Computed values

B3LYP run on Sr2ZrSnO6 (space group Fm-3m), on the lattice of Ba2ZrSnO6 finished: theoretical smallest direct gap = 5.910 eV
GW (G0W0 from PBE) run on Ba1 S2 Sn1 (space group R3̄m, No. 166) finished: theoretical smallest direct gap = 2.012 eV; vs expt.: Ba1 S2 Sn1 (monoclinic, P21/c): band gap = 2.4 eV
PBE0 run on wurtzite cadmium telluride (space group P6₃mc, No. 186), +2% biaxial strain parallel to (112̄0) finished: theoretical smallest direct gap = 1.922 eV; vs expt.: CdTe (P63mc): band gap = 1.47 eV (film, UV-Vis absorption)
HSE06@PBE run on HfSi2O6 (space group C222), at 12 GPa finished: theoretical smallest direct gap = 6.623 eV
PBE+D3(BJ) run on Cl1 Cu3 S3 Te1 (space group R3m, No. 160), biaxially strained by +1.6% in the (0001) plane, cell otherwise fixed finished: theoretical smallest direct gap = 0.747 eV
r2SCANh run on niobium oxyphosphate (space group Cc, No. 9) (remark: doubtful: the cell's symmetry or starting geometry may have kept it from a lower structure) finished: theoretical smallest direct gap = 3.942 eV
HSE06@PBE run on C2 Nb1 Sb1, 2D sheet, uniaxial strain of +1.2% in the sheet plane, transverse to the shortest primitive vector finished: theoretical smallest direct gap = 2.280 eV
DFT (PBE) run on Cs2 Na2 O5 Sb2 (space group Cm, No. 8), +2% biaxial strain parallel to (010) finished: theoretical smallest direct gap = 2.855 eV
HSE06@PBE run on Mo3 S3 Se5 W1 (space group P3m1, No. 156), +0.8% biaxial strain parallel to (0001) finished: theoretical smallest direct gap = 1.980 eV
PBEsol0 run on tetragonal perovskite lead titanate finished: theoretical smallest direct gap = 4.532 eV
HSE06@PBE run on ordered Hf₀.₅Zr₀.₅O₂ (space group Pmmn, No. 59), -3% biaxial strain parallel to (001) finished: theoretical smallest direct gap = 6.457 eV
DFT (PBEsol) run on Al2 Ba1 O6 Zr1 (space group P4/mmm, No. 123) finished: theoretical smallest direct gap = 2.124 eV
optB88-vdW run on C2 N2 S2 Sr1 (space group C2/c, No. 15), -2% biaxial strain parallel to (001) finished: theoretical smallest direct gap = 3.845 eV
PBE0@PBE run on ordered Hg₀.₅Zn₀.₅S (space group P3m1, No. 156), +1.6% biaxial strain parallel to (0001) finished: theoretical smallest direct gap = 1.984 eV
DFT (PBE) run on Mg2HfSiO6 (space group R3) finished: theoretical smallest direct gap = 4.905 eV
BLYP run on Al5 Ga1 N6 (space group P4/mmm, No. 123) finished: theoretical smallest direct gap = 3.249 eV
DFT-LDA run on matlockite-type BaFBr (space group P4/nmm) finished: theoretical smallest direct gap = 4.567 eV; vs expt.: optical gap = 7.6 eV (excitation spectrum threshold)
DFT (PBEsol) run on HfZrGe2O8 (space group Cm) finished: theoretical smallest direct gap = 3.028 eV
PBE0@PBE run on HfSiC2 (space group P3m1) finished: theoretical smallest direct gap = 2.659 eV
DFT (PBE) run on Al1 In3 N6 Sc2 (space group Cm, No. 8), -3.6% biaxial strain parallel to (001) finished: theoretical smallest direct gap = 1.441 eV
HSE06@PBE run on niobium pentoxide (space group Pmmn, No. 59), uniaxial strain ε = -1% along [001] finished: theoretical smallest direct gap = 4.710 eV; vs expt.: unstrained Nb2O5 (orthorhombic, Pbam): band gap = 3.5 eV
DFT (PBE) run on Ca1 O6 Sr1 Ti2 (space group Cmcm, No. 63), +2% biaxial strain parallel to (001) finished: theoretical smallest direct gap = 2.019 eV
DFT-LDA run on sodium iodide (space group Fm3̄m, No. 225), +1.6% biaxial strain parallel to (110) finished: theoretical smallest direct gap = 3.766 eV; vs expt.: unstrained NaI (Fm-3m): band gap = 5.9 eV (at an uncertain temperature)
HSE06@PBE run on barium sulfide (space group P6₃/mmc, No. 194), [11̄00] axis strained by +2.4%, remaining dimensions unchanged finished: theoretical smallest direct gap = 3.367 eV; vs expt.: unstrained BaS (NaCl type, Fm-3m): smallest direct gap = 3.94 eV (single crystal, 2 K, direct gap at X point)
GW (G0W0 from PBE) run on ordered AlSe₀.₇₅S₀.₂₅ (space group P3m1, No. 156), uniaxial strain ε = +1% along [112̄0] finished: theoretical smallest direct gap = 3.272 eV
DFT-LDA run on vacancy-ordered double perovskite potassium hexabromoplatinate(IV) (space group Fm3̄m, No. 225), +1.5% biaxial strain parallel to (001) finished: theoretical smallest direct gap = 0.723 eV
DFT (PBEsol) run on ScAlO3 (space group I4/mcm), on the lattice of YAlO3 finished: theoretical smallest direct gap = 2.422 eV
GLLB-SC run on cubic barium titanate (space group Pm3̄m, No. 221) finished: theoretical smallest direct gap = 3.805 eV; vs expt.: band gap = 3.41 eV (thermal gap from high-temperature equilibrium conductivity (above 600 C), conductivity minimum vs PO2)
GW (G0W0 from PBE) run on Li1 S2 Sc1 (space group P6̄m2, No. 187) finished: theoretical smallest direct gap = 2.538 eV
HSE06@PBE run on cubic perovskite CsCdF3 (space group Pm-3m), +2% biaxial strain in the (001) plane, other dimensions held finished: theoretical smallest direct gap = 6.358 eV
GW (G0W0 from PBE) run on ordered MoSe₀.₅Te₁.₅ (space group P3m1, No. 156), uniaxial strain ε = -3% along [0001] (remark: doubtful) finished: theoretical smallest direct gap = 1.087 eV
HSE06@PBE run on Li1 Na1 O1 (space group F4̄3m, No. 216) finished: theoretical smallest direct gap = 4.473 eV